Computed values

[GGA-PBEsol] C49 HfSi2: lattice parameter a = 3.659 Å, lattice parameter b = 14.39 Å, c-axis length = 3.643 Å, density ρ = 8.125 g/cm³, average distance from each atom to its closest neighbor = 2.558 Å, shortest interatomic distance d_min = 2.414 Å; vs lab value: a = 3.672, b = 14.57, c = 3.641 Å (diffraction, on the paper's own axes), density = 8.03 g/cm³ (orthorhombic, theoretical (X-ray) density)
[GGA-PBEsol] GeSi2N4 (Pm, monoclinic): lattice parameter a = 7.740 Å, lattice parameter b = 2.966 Å, c-axis length = 7.768 Å, interaxial angle β in the conventional cell = 119.7 degrees